Simulation summary

compound & symmetry & case & method & result & experiment \\
\hline
Fe7Rh & Im-3m & - & PBEsol & lattice parameter a 5.699 Å & - \\
LaRuIrB2 & I-4m2 & - & r²SCAN & lattice parameter a 3.949 Å; unit-cell edge length c 10.14 Å; theoretical density 9.532 g/cc; mean nearest-neighbor separation 2.340 Å; shortest interatomic distance 2.121 Å & - \\
Co$_{5}$Ni$_{2}$Ga & Amm2 & Cd dopant on a Ga site (Cd$_{\mathrm{Ga}}$), 1 in 4 & r²SCAN & lattice parameter a 4.081 Å; b 4.951 Å; unit-cell edge length c 8.844 Å; mean dopant-site bond length (CN = 12) 2.571 Å; change in cell volume per atom 1.745 % & - \\
Sc$_{4}$NiCu$_{2}$Ga & R-3m & - & r²SCAN & lattice parameter a 4.588 Å; unit-cell edge length c 22.42 Å & - \\
NbSe$_{2}$ & Cm & - & r2SCAN+D3(BJ) & lattice parameter a 5.989 Å; b 3.456 Å; unit-cell edge length c 6.684 Å & - \\
Hf$_{3}$NiSi$_{3}$ & C2/m & Ge dopant on a Si site (Ge$_{\mathrm{Si}}$) (next to 7 Hf, 1 Ni and 1 Si), 1 in 18 & r²SCAN & lattice parameter a 9.736 Å; b 3.808 Å; unit-cell edge length c 12.80 Å; mean dopant-site bond length (CN = 9) 2.702 Å; change in cell volume per atom 0.312 % & - \\
Cs$_{2}$PuO$_{2}$Cl$_{4}$ & C2/m & - & PBEsol & lattice parameter a 12.21 Å; b 7.439 Å; unit-cell edge length c 5.942 Å; β (conventional cell) 95.87 ° & a = 11.949, b = 7.729, c = 5.785 Å (single crystal, 141 K, single-crystal X-ray diffraction, on the paper's own axes) \\
AgInSe$_{2}$ & R-3m & Pb dopant on an Ag site (Pb$_{\mathrm{Ag}}$), 25% Pb & r²SCAN & lattice parameter a 4.013 Å; unit-cell edge length c 20.27 Å; mean dopant-site bond length (CN = 6) 2.973 Å; change in cell volume per atom 4.455 % & - \\
wurtzite ZnS & P6$_{3}$mc & Bi dopant on a Zn site (Bi$_{\mathrm{Zn}}$), 1 in 18 & r²SCAN & lattice parameter a 3.826 Å; unit-cell edge length c 6.375 Å; mean dopant-site bond length (CN = 4) 2.758 Å; change in cell volume per atom 3.144 % & - \\
Ca$_{3}$SiO & Imma & - & HSE06 & lattice parameter a 6.645 Å; b 9.400 Å; unit-cell edge length c 6.667 Å & a = 6.668, b = 9.43, c = 6.668 Å (single crystal, 295 K, single-crystal XRD, on the paper's own axes) \\
Hf2Ta2S5Se3 & P3m1 & - & r2SCAN+D3(BJ) & lattice parameter a 3.545 Å; unit-cell edge length c 24.06 Å & - \\
rutile SnO$_{2}$ & - & - & HSE06 & lattice parameter a 4.759 Å; unit-cell edge length c 3.193 Å & a = 4.74, c = 3.187 Å (powder, room-temperature XRD) \\
Ti$_{5}$Se$_{4}$ & I4/m & Ir dopant on a Ti site (Ir$_{\mathrm{Ti}}$) (12-fold site), 1 in 15 & r²SCAN & lattice parameter a 9.753 Å; unit-cell edge length c 3.437 Å; mean dopant-site bond length (CN = 12) 2.802 Å; change in cell volume per atom -0.352 % & - \\
Na$_{3}$AsSe$_{3}$ & R3c & Sn dopant on an As site (Sn$_{\mathrm{As}}$), 1 in 4 & r²SCAN & lattice parameter a 12.01 Å; unit-cell edge length c 8.487 Å; mean dopant-site bond length (CN = 3) 2.578 Å; change in cell volume per atom 0.863 % & - \\
Hf$_{4}$FeGa & P4/mcc & Al dopant on a Ga site (Al$_{\mathrm{Ga}}$), 1 in 4 & r²SCAN & lattice parameter a 6.435 Å; unit-cell edge length c 5.560 Å; mean dopant-site bond length (CN = 10) 2.874 Å; change in cell volume per atom 0.387 % & - \\
V5S4 & I4/m & Cl substituting for S, 1 in 12 & r²SCAN & lattice parameter a 8.937 Å; unit-cell edge length c 3.172 Å; mean dopant-site bond length (CN = 6) 2.464 Å; change in cell volume per atom 0.288 % & - \\
stannite-type Cu$_{2}$ZnSnS$_{4}$ & - & Be dopant on a Sn site (Be$_{\mathrm{Sn}}$), 1 in 4 & r²SCAN & lattice parameter a 5.307 Å; unit-cell edge length c 10.87 Å; mean dopant-site bond length (CN = 4) 2.146 Å; change in cell volume per atom -3.399 % & - \\
In$_{2}$Al$_{2}$N$_{3}$P & Pm & - & r²SCAN & lattice parameter a 5.588 Å; b 3.430 Å; unit-cell edge length c 12.30 Å & - \\
Hf3Co2Au3 & P-62m & Li substituting for Au, 1 in 9 & r²SCAN & lattice parameter a 6.983 Å; unit-cell edge length c 3.162 Å; mean dopant-site bond length (CN = 12) 2.951 Å; change in cell volume per atom -0.369 % & - \\
Y3Ga & Cmmm & - & r²SCAN & lattice parameter a 4.997 Å; b 4.986 Å; unit-cell edge length c 9.111 Å; theoretical density 4.923 g/cc; mean nearest-neighbor separation 3.200 Å; mean bond length at the Ga site for 8-fold coordination 3.093 Å & - \\
1T-TiTe$_{2}$ & - & Ge dopant on a Ti site (Ge$_{\mathrm{Ti}}$), 11.1% Ge & r2SCAN+rVV10 & lattice parameter a 3.837 Å; unit-cell edge length c 6.498 Å; mean dopant-site bond length (CN = 6) 2.830 Å; change in cell volume per atom 1.308 % & - \\
Fe$_{3}$Al & Fm-3m & Pd dopant on an Al site (Pd$_{\mathrm{Al}}$), 1 in 8 & PBEsol & lattice parameter a 5.680 Å; mean dopant-site bond length (CN = 8) 2.490 Å; change in cell volume per atom 1.066 % & - \\
hexagonal GaTe & - & - & rVV10 & lattice parameter a 4.162 Å; unit-cell edge length c 16.89 Å & a = 4.02, c = 16.71 Å (hexagonal, layered) \\
WAu$_{2}$ & Cmcm & - & r²SCAN & lattice parameter a 8.469 Å; b 4.999 Å; unit-cell edge length c 4.746 Å; theoretical density 19.10 g/cc; mean nearest-neighbor separation 2.756 Å; mean bond length at the W site for 12-fold coordination 2.863 Å & - \\